1. hexagonal TaRu₅ (P6̄2m): DFT-r2SCAN volume 14 Å³ per atom
2. cubic Ba₂CoSbO₆ (Fm3̄m): PET-OMat-S (machine-learned potential) (remark: not the ground state) volume 14 Å³ per atom
3. orthorhombic ZrRhPdCu (Pmmm): DFT (LDA) volume 14 Å³ per atom
4. trigonal CsAgSnCl₆ (P312): DFT-HSE06 volume 35 Å³ per atom
5. γ-Nb4N3 (I4/mmm): AM05 volume 12 Å³ per atom
6. orthorhombic BaAu₂SnSe₄ (I222): DFT-PBEsol volume 28 Å³ per atom
7. monoclinic La₂Rh₂Au (P2/m): DFT-r2SCAN volume 23 Å³ per atom
8. monoclinic Mg₂OsRuO₈ (P2): DFT-HSE06 volume 11 Å³ per atom
9. Hg4S2SeTe (Cm): DFT-PBEsol volume 23 Å³ per atom
10. rhombohedral NiPd₂Pt₃Sb₆ (R3̄): DFT-PBEsol volume 20 Å³ per atom
11. layered LiMoO2 (R-3m), at 4 GPa: DFT-r2SCAN volume 9 Å³ per atom
12. monoclinic GeSi₃O₈ (C2/m): DFT-r2SCAN volume 8 Å³ per atom
13. Pb2HgSn2S5 (R-3m): r2SCAN+SOC volume 24 Å³ per atom
14. monoclinic Sc₆Si₂GeSe₃ (C2/m): DFT-PBEsol volume 20 Å³ per atom
15. cubic Co₂Si (dicobalt silicide) (Fm3̄m): DFT-r2SCAN volume 12 Å³ per atom [expt.: Co2Si (Pnma): volume 10.89 Å³/atom (diffraction)]
16. tetragonal In₃Al₂P₅ (I4̄m2): DFT (LDA) volume 23 Å³ per atom
17. cubic In₄Sb₃As (Pm3̄m): DFT-PBEsol volume 26 Å³ per atom
18. tetragonal Mo₄ZrN₄ (I4/m): DFT-HSE06 volume 11 Å³ per atom
19. NbReS3Se (P3m1): rVV10 volume 20 Å³ per atom
20. MgO (Fm-3m), +1.5% uniaxial strain along [111]: DFT (LDA) volume 9 Å³ per atom [expt.: unstrained MgO (Fm-3m): volume 9.34 Å³/atom (diffraction)]
21. Cs5AgO2Te (P4/mmm): DFT-PBEsol volume 38 Å³ per atom
22. orthorhombic SnGe₅Si₂ (Cmm2), ε_biax = +1.5% in the (001) plane: DFT (LDA) volume 24 Å³ per atom
23. monoclinic BiSeI (bismuth selenoiodide) (C2/m): PET-OMAD-S+D3(BJ) (machine-learned potential) volume 30 Å³ per atom [expt.: BiSeI (Pnma): volume 32.34 Å³/atom (293 K, diffraction)]
24. cubic WMnCrAl (F4̄3m): DFT-PBEsol volume 13 Å³ per atom